{"formula": "hcp lanthanum", "sg": "P63/mmc", "xc": "r²SCAN", "volume [Å³ per atom]": 38, "measured": "La (Fm-3m): volume = 37.03 Å³/atom (diffraction)"}
{"formula": "AgCrTa2", "sg": "P4/mmm", "xc": "vdW-DF3-opt2", "density of states within about 0.2 eV of the Fermi level [states/eV per atom]": 0.899, "mean Fermi velocity [10⁵ m/s]": 2.837}
{"formula": "ScBiSn2Se2S3", "sg": "Cm", "case": "+2.4% (001) biaxial strain", "xc": "HSE", "volume [Å³ per atom]": 28}
{"formula": "Zr3HfSTe7", "sg": "P3m1", "xc": "MVS", "density of states within about 0.4 eV of the Fermi level [states/eV per atom]": 0.183}
{"formula": "WTa4Te10", "sg": "R3m", "xc": "rVV10", "formation energy [eV per atom]": -0.2}
{"formula": "FeTl2BiO6", "sg": "P1", "case": "ferromagnetic alignment", "xc": "r²SCAN", "calculated band gap [eV]": 0.7}
{"formula": "Ga7AlAs2Sb6", "sg": "Pm", "case": "+1.6% biaxial strain in the (001) plane", "xc": "HSE", "calculated smallest direct gap [eV]": 0.285}
{"formula": "PdSc2Si2", "sg": "C2/m", "xc": "r²SCAN", "lattice constant a [Å]": 10.09, "lattice constant b [Å]": 4.064, "lattice constant c [Å]": 9.540, "density [g/cm³]": 4.855, "mean distance to the nearest neighbour [Å]": 2.555, "β of the conventional cell [°]": 118.0}
{"formula": "BiInAg4", "sg": "F-43m", "xc": "GGA-PBEsol", "remark": "without LO-TO splitting", "highest zone-center phonon [cm⁻¹]": 230}
{"formula": "Pd4TiHf2P4", "sg": "Pm", "case": "ε_[001] = -0.75%, uniaxial", "xc": "GGA-PBEsol", "energy relative to the unstrained cell [meV/atom]": 0.671, "uniaxial stress, positive in tension [GPa]": -1.777}
{"formula": "cubic potassium hexabromotellurate", "case": "ε_[001] = -2%, uniaxial", "xc": "MACE-MPA-0+D3(BJ) (machine-learned potential)", "volume [Å³ per atom]": 34, "measured": "unstrained K2TeBr6 (Fm-3m): volume = 34.47 Å³/atom (diffraction)"}
{"formula": "UV2", "sg": "Fd-3m", "case": "+4.5% uniaxial strain along [001], other dimensions held", "xc": "PBEsol+SOC", "calculated band gap [eV]": 0.0}
{"formula": "tetragonal scheelite BiVO4", "sg": "I41/a", "case": "-3% uniaxial strain along [001]", "xc": "HSE", "mean transverse strain [%]": 0.939}
{"formula": "Al2Co4Si3Ge", "sg": "Cm", "case": "at 10 gigapascals", "xc": "PET-OMat-S (machine-learned potential)", "volume [Å³ per atom]": 12}
{"formula": "Mg2Ta2O7", "sg": "C2/m", "xc": "GGA-PBEsol", "density [g/cm³]": 5.823, "mean distance to the nearest neighbour [Å]": 1.896, "lattice constant a [Å]": 6.534, "lattice constant b [Å]": 8.774, "lattice constant c [Å]": 5.297, "β of the conventional cell [°]": 101.0}
{"formula": "In3Cd2ZnTa", "sg": "C2/m", "xc": "HSE", "calculated band gap [eV]": 0.0}
{"formula": "CoRu7Nb2", "sg": "P3m1", "xc": "GGA-PBEsol", "density of states within about 0.2 eV of the Fermi level [states/eV per atom]": 0.936, "spin polarisation near the Fermi level [%]": -3.72, "largest spin moment on one atom [μB]": 0.838}
{"formula": "V2TaC2", "sg": "P63/mmc", "case": "lattice parameters set to TaTi2C2 values", "xc": "GGA-PBEsol", "mean distance to the nearest neighbour [Å]": 2.089, "mean distance from the V site to its 3 nearest neighbours [Å]": 2.045}
{"formula": "Ni2CoFeB4", "sg": "Pm", "xc": "WC", "remark": "doubtful: it includes the strain energy of another functional's geometry", "formation energy [eV per atom]": -0.4}
{"formula": "NiPtIr4", "sg": "Pm", "xc": "MACE-MPA-0 (machine-learned potential)", "remark": "without LO-TO splitting", "highest zone-center phonon [cm⁻¹]": 191}
{"formula": "C6H8N2O2", "sg": "P21/c", "case": "+2.4% (001) biaxial strain", "xc": "rVV10", "remark": "doubtful", "electron effective mass [electron masses]": 2.70}
{"formula": "Co6BaAs2", "sg": "P4/mmm", "case": "+0.8% (001) biaxial strain", "xc": "GGA-PBEsol", "strain normal to the (001) plane [%]": -1.113}
{"formula": "Zn3CdSiO6", "sg": "R3m", "xc": "r²SCAN", "formation energy [eV per atom]": -1.6}
{"formula": "Al4GaSb2As3", "sg": "I-4m2", "xc": "PBEsol+D3(BJ)", "hole mass (harmonic mean over directions) [m_e]": 0.190}
{"formula": "MgTa3N", "sg": "Cmcm", "xc": "SOGGA11", "density of states within about 0.2 eV of the Fermi level [states/eV per atom]": 0.330}
{"formula": "Al2TiSc3O9", "sg": "P-3m1", "xc": "r²SCAN", "formation energy [eV per atom]": -3.2}
{"formula": "Nb2WSi3C6", "sg": "P3m1", "xc": "MACE-MPA-0 (machine-learned potential)", "volume [Å³ per atom]": 12}
{"formula": "Cd4SSe2Te", "sg": "P4/mmm", "xc": "GGA-PBEsol", "lowest optical phonon at the zone centre (negative if imaginary) [cm⁻¹]": 18.26}
{"formula": "SiZrGe2O8", "sg": "P-42m", "xc": "TASK", "calculated smallest direct gap [eV]": 3.601}
{"formula": "GaPd6", "sg": "R-3", "xc": "GGA-PBEsol", "volume [Å³ per atom]": 15}
{"formula": "Cd2SeTe", "sg": "P4/nmm", "xc": "HSE12", "calculated band gap [eV]": 0.0}
{"formula": "Li4HF3", "sg": "Pm-3m", "case": "+1.5% strain along the [111] axis, no transverse cell relaxation", "xc": "DFT-LDA", "hole mass (harmonic mean over directions) [m_e]": 1.838, "energy relative to the unstrained cell [meV/atom]": 0.195, "uniaxial stress, positive in tension [GPa]": 2.282}